chalcopyrite CuAlS2 (I-42d), Cr substituting for Cu, 1 in 10
functional: DFT-HSE06
lattice parameter a: 5.365 Å
lattice parameter c: 10.48 Å
average of the 4 shortest interatomic distances from the doping site: 2.453 Å
ΔV_atom/V_atom: 0.951 %

tetragonal V5W4 (I4/mmm), Mo_V center (8-fold site), on 1 of 15 sublattice sites
functional: rev-vdW-DF2
electronic density of states near the Fermi level (within about 0.4 eV): 0.980 states/eV per atom

Sn5BiSe6 (C2/m)
functional: PET-OMat-S (machine-learned potential)
enthalpy of formation: -0.39 eV atom⁻¹

trigonal Ba5Ta4O15 (P-3m1), Cu_Ta center (3-fold site), on 1 of 4 sublattice sites
functional: DFT-HSE06
calculated largest Eg near the Fermi energy: 2.932 eV
calculated ε(lowest unoccupied) − ε(highest occupied): 1.339 eV
observed: undoped Ba5Ta4O15 (P-3m1): band gap = 4.5 eV (powder, diffuse reflectance)

trigonal Ba3Nb2CrO9 (P-3m1)
functional: DFT-r2SCAN
mean atomic volume: 13.3 Å³ per atom

LiSr2RuO6 (P21/c), Na substituting for Sr, 1 in 8
functional: DFT-r2SCAN
lattice parameter a: 5.526 Å
cell length b: 5.524 Å
lattice parameter c: 9.515 Å
average of the 12 shortest interatomic distances from the doping site: 2.765 Å
ΔV_atom/V_atom: -0.765 %

hexagonal MnFeAs (P-62m), (10-10) surface, t_film = 21.4 Å
functional: DFT-HSE06
E_vac − EF: 4.28 eV

tetragonal HfZrPt2 (P4mm)
functional: DFT-r2SCAN
compression modulus: 143 GPa

orthorhombic perovskite ZnGeO3, Mg_Ge center, on 1 of 8 sublattice sites
functional: DFT (LDA)
total magnetic moment per cell: 1.923 Bohr magnetons
largest local spin magnetic moment μ_spin: 0.144 Bohr magnetons

NaAuI4O12 (P1), Ti substituting for I (site 2 of 4), 1 in 8
functional: DFT-HSE06
calculated largest Eg near the Fermi energy: 1.722 eV
calculated ε(lowest unoccupied) − ε(highest occupied): 1.722 eV
total magnetic moment per cell: 1 Bohr magnetons
largest local spin magnetic moment μ_spin: 0.278 Bohr magnetons
observed: undoped NaAuI4O12 (P1): band gap = 2.6 eV

orthorhombic YAlO3 (Pnma), Ta_Y center, on 1 of 8 sublattice sites
functional: mBEEF
remark: doubtful: it includes the strain energy of another functional's geometry
substitution energy E_sub: 7.24 eV

orthorhombic AuSbTe2 (Cmmm), neutral Te_Sb center, 32-atom simulation cell, with respect to the elemental phases
functional: r²SCAN+SOC
remark: doubtful: it includes the strain energy of another functional's geometry
defect formation enthalpy ΔHf: -0.05 eV

orthorhombic CaIr2B2 (Fddd), (010) surface, t_film = 4.6 Å
functional: DFT-HSE06
remark: doubtful
electronic density of states near the Fermi level (within about 0.2 eV): 0.259 states/eV per atom

monoclinic Ni2Ge3O8 (C2/m), (110) surface, t_film = 14.6 Å
functional: DFT-HSE06
E_vac − E_VBM: 7.73 eV

Ni5Cu7 (P3m1), Pd substituting for Cu (site 1 of 7), 14.3% Pd
functional: DFT (LDA)
remark: doubtful
total magnetic moment per cell: 2.417 Bohr magnetons

MgAu2ZnAl (P3m1), (11-20) surface, 4.4 Å film
functional: DFT-PBEsol
surface energy σ: 0.95 J/m²

NiAs-type AlP (P63/mmc), Sn substituting for Al, 1 in 36
functional: DFT-HSE06
substitution energy E_sub: 1.63 eV

Tl2Fe3S4 (C2/m)
functional: r²SCAN+rVV10
electronic density of states near the Fermi level (within about 0.4 eV): 0.704 states/eV per atom

monoclinic Rb2SnSb2 (C2/c), Si_Sb center, on 1 of 12 sublattice sites
functional: r²SCANh
calculated largest Eg near the Fermi energy: 1.140 eV
calculated ε(lowest unoccupied) − ε(highest occupied): 1.140 eV
total magnetic moment per cell: 1 Bohr magnetons
largest local spin magnetic moment μ_spin: 0.371 Bohr magnetons

orthorhombic Sc2ZrN3 (Immm)
functional: DFT-r2SCAN
enthalpy of formation: -2.16 eV atom⁻¹

monoclinic Zr2Ti4MoN7 (C2/m)
functional: AM05
electronic density of states near the Fermi level (within about 0.4 eV): 0.432 states/eV per atom

ScCo2ZnGe2 (P-3m1), (11-20) surface, 4.0 Å film
functional: DFT-PBEsol
surface energy σ: 1.70 J/m²

cubic Ti3Ga2N (P4132), (001) surface, t_film = 5.1 Å
functional: r²SCAN+rVV10
remark: doubtful: it includes the strain energy of another functional's geometry
surface energy σ: 2.39 J/m²

tetragonal PdNiCu (I4mm), (110) surface, t_film = 7.5 Å
functional: EAM (force field)
surface energy σ: 1.62 J/m²